| Compound | Space group | Functional | Result | measured |
|---|---|---|---|---|
| LaY$_{2}$Co$_{2}$B$_{2}$N$_{3}$ | #139 | r²SCAN | volume 12.7 Å³ per atom | - |
| K$_{3}$FeO$_{4}$ | #62 | r2SCAN+U | ΔH$_{f}$ -1.53 eV per atom | - |
| Gd$_{2}$MnSbO$_{7}$ | #74 | r2SCAN+U shifted to the HSE06 gap | theoretical offset of the absorption onset above the band gap 0.73 eV; energy at which direct absorption first reaches 10 per micrometre 3.85 eV; direct absorption coefficient at 589 nm 0.036 per μm; photovoltaic efficiency limit of a 0.5 μm film from direct optical transitions 9.0 % | - |
| C$_{17}$H$_{17}$N$_{3}$O$_{4}$ | #1 | r2SCAN+rVV10 | volume 8.7 Å³ per atom | volume = 9.09 Å³/atom (100 K, diffraction) |
| C$_{4}$H$_{6}$F$_{4}$O$_{2}$ | #14 | r2SCAN+rVV10 shifted to the HSE06 gap | refractive index at 589 nm at 44° to the c axis 1.49; refractive index for 589 nm light polarised at an angle of 34° to the a-axis 1.51; refractive index n$_{b}$ at 589 nm 1.51 | - |
| Sc$_{10}$Ge$_{3}$As$_{3}$ | #189 | r²SCAN | bulk modulus 93 GPa | - |
| CaIrGa5 | P4/mmm | r²SCAN | average Bader charge of Ca 1.26 e; average Bader charge of Ir -1.45 e; average Bader charge of Ga 0.04 e | - |
| Zr$_{8}$Sn$_{2}$C$_{3}$N$_{3}$ | #164 | r²SCAN | real relative permittivity (n² − k²) at 633 nm -3.1; dielectric loss factor ε″ at 633 nm wavelength 23 | - |
| KFeGe$_{2}$O$_{6}$ | #15 | HSE | theoretical energy gap 4.20 eV | - |
| BaPd$_{4}$SnAs$_{2}$ | #123 | r²SCAN | ρλ product along the least favorable axis 24.2 ×10⁻¹⁶ Ω m² | - |
| TiNiSn | #62 | r²SCAN | n(Sn 5p) per atom summed over filled states 3.3; mean energy of the filled tin 5p states measured from the Fermi level -3.27 eV | - |
| RbLaCdTe$_{3}$ | #63 | r2SCAN+rVV10 | average Bader charge of Rb 0.81 e; average Bader charge of La 1.75 e; average Bader charge of Cd 0.46 e; average Bader charge of Te -1.01 e | - |
| C$_{11}$H$_{11}$FN$_{2}$O | #4 | r2SCAN+rVV10 | ΔH$_{f}$ -0.18 eV per atom | - |
| Y$_{3}$Al$_{4}$Si$_{2}$ | #189 | r²SCAN | ρλ product along the least favorable axis 39.1 ×10⁻¹⁶ Ω m² | - |
| C10H8MnN14 | P-1 | r2SCAN+rVV10 shifted to the HSE06 gap | refractive index at 589 nm in a direction 28° from the b axis 1.64; refractive index at 589 nm at 22° to the c axis 1.96; refractive index for 589 nm light polarised at an angle of 16° to the a-axis 2.18 | - |
| Ca$_{5}$Mg$_{2}$Zn$_{2}$Ga | #127 | r²SCAN | bare Drude plasma energy 3.59 eV; minimum Drude plasma frequency over polarization directions 3.13 eV; energy of the lowest-lying plasmon 10.32 eV; quasi-static Q$_{LSPR}$ (−ε$_{1}$/ε$_{2}$) at 633 nm 0.95; total solar absorptance of an opaque surface 30 %; VLT (10 nm film) 41 % | - |